First-principles data

OFR2 gives K2AlF6 in P-3m1 (at 20 GPa) a theoretical bandgap of 0.0 eV.
r²SCAN gives Ca2Ti2SnO8 in C2/m (+3% axial strain in the [001] direction) a cell volume per atom of 13 Å^3/atom.
GGA-PBEsol gives KLaRu2O6 in P4/mmm an electronic density of states near the Fermi level (within about 0.2 eV) of 0.690 states/eV per atom, an electron spin polarization in an energy window around E_F of 7.12 % and a largest atomic spin magnetic moment of 0.188 μB.
r²SCAN predicts that gallium sesquiselenide in P61 (+1% biaxial strain parallel to (10-10), zero out-of-plane strain) has a m_h* (harmonic average over directions) of 0.641 m_0, an energy relative to the unstrained structure of 1.197 meV/atom and a mean in-plane stress σ_∥ (positive = tensile) of 0.890 GPa.
r²SCAN predicts that BeSiSb2 in Amm2 has a cell volume per atom of 25 Å^3/atom.
r²SCAN predicts that Na2Cd2PSb in R3m has an elastic tensor component C44 of 24.89 GPa, a ν_H of 0.283, a longitudinal wave speed c_L in a polycrystal of 3.881 km/s, a v_t (polycrystal) of 2.135 km/s and a θ_D from the mean sound velocity of 243.3 K.
GGA-PBEsol predicts that Sc4AsTeSe3 in P-1 (ordering with P-1 symmetry, 39% of pairs unlike) has an electronic density of states near the Fermi level (within about 0.4 eV) of 0.314 states/eV per atom and an energy relative to the Cm ordering of -9.672 meV/atom.
SevenNet-l3i5 (machine-learned potential) gives BaCdBiCl in P4/nmm an isotropic shear modulus μ (Hill approximation) of 8.69 GPa, a Hill Young's modulus E_H of 23.88 GPa, an elastic tensor component C11 of 43.29 GPa, an elastic tensor component C12 of 30.06 GPa, an elastic tensor component C13 of 24.55 GPa and an elastic tensor component C33 of 40.71 GPa.
MACE-MPA-0 (machine-learned potential) predicts that Ti3Nb2Cr2 in C2/m (remark: without LO-TO splitting) has a highest optical phonon frequency at Γ of 239 cm^-1.
PBEsol+DMFT predicts that Pt3Ir2Co5 in P3m1 (ε_biax = +1.5% in the (0001) plane) has a maximum PM-phase persistent d-shell moment of 1.258 μB, a highest instantaneous on-site magnetic moment of the d electrons of 1.778 μB and a quasiparticle mass renormalisation of 2.535.
r²SCAN predicts that Fe3Zn in Fm-3m has a total magnetic moment per atom of 2.0 Bohr magnetons per atom.
rSCAN gives TiMnO3-II a theoretical minimum vertical band gap of 1.955 eV.
rev-vdW-DF2 predicts that GeIn4STe6 in P-3m1 has a cell volume per atom of 30 Å^3/atom.
HSE predicts that Pb3Sn3S4Se2 in P3m1 has a m_h* (harmonic average over directions) of 0.149 m_0.
SevenNet-l3i5 (machine-learned potential) gives Ba2Bi2O5 in P21/c (at 1.5 GPa) a cell volume per atom of 19 Å^3/atom.
rVV10 predicts that C18H10Cl2O2Te2 in P21/c has a m_e* of 2.19 m_0.
HSE gives LiCuGa2Se2S2 in C2 (remark: doubtful: two programs disagree under PBEsol) a cell volume per atom of 21 Å^3/atom.
AM05 predicts that 2H delafossite silver aluminium oxide (remark: doubtful) has a m_h* (harmonic average over directions) of 2.992 m_0.
r²SCAN gives Ga2HfO5 in Cmcm an E_form of -2.7 eV per atom.
HSE gives Ba3SrTa2O9 in P-3m1 a theoretical bandgap of 5.0 eV.
r²SCAN+rVV10 predicts that C6H18F2N2Pd in C2/m has an E_form of -0.4 eV per atom.
SevenNet-0+D3(BJ) (machine-learned potential) predicts that C8H18N2Se4 in C2/m (remark: doubtful: it relaxed to a cell whose proportions differ from the given one's by over 8%) has a bulk modulus K of 13 GPa.
DFT-LDA gives Hg2SnSiAs4 in I-42m an electronic density of states near the Fermi level (within about 0.2 eV) of 0.160 states/eV per atom.
r²SCAN predicts that TiCo2Si6 in P-3m1 (-2% biaxial strain in the (11-20) plane) has an out-of-plane strain ε_⊥ for the (11-20) orientation of 1.672 %.
DFT-LDA gives Ir2AgZn5 in I4/mmm (+0.5% axial strain in the [100] direction) an electronic density of states near the Fermi level (within about 0.2 eV) of 0.403 states/eV per atom.
GGA-PBEsol predicts that Mg2InAl2 in P2/m has a softest optical mode frequency at q = 0 (negative if unstable) of 66.35 cm^-1.
HSE gives chalcopyrite zinc germanium diphosphide in I-42d (ε_biax = -1% in the (110) plane) a theoretical minimum vertical band gap of 1.964 eV, a m_h* (harmonic average over directions) of 0.248 m_0, an energy relative to the unstrained structure of 2.302 meV/atom and a mean in-plane stress σ_∥ (positive = tensile) of -1.871 GPa. When unstrained ZnGeP2 (chalcopyrite, I-42d) is measured, the smallest direct gap is 2.37 eV (300 K, A transition, pseudodirect material) and the hole mass is 0.5 m_e.
HSE06+D3(BJ) predicts that H3CdSBr3 in P1 (in the H3CdSI3 lattice) has a theoretical minimum vertical band gap of 3.879 eV.
HSE gives MgTaRuIr in F-43m a cell volume per atom of 15 Å^3/atom.
DFT-LDA predicts that MgZn4STe4 in I-4m2 (under uniaxial strain of +4.5% in the [110] direction, other dimensions fixed) has a theoretical minimum vertical band gap of 1.018 eV.
DFT-LDA gives MnFe2Si in P4/mmm (UUD spin structure) a total magnetic moment per atom of 0.3 Bohr magnetons per atom. When MnFe2Si (Fm-3m) is measured, the saturation moment per atom is 0.625 μB (isothermal magnetization at 100 K).
SevenNet-l3i5 (machine-learned potential) gives NbRu3 in I4/mmm (-2.4% uniaxial strain along [001]) a cell volume per atom of 15 Å^3/atom.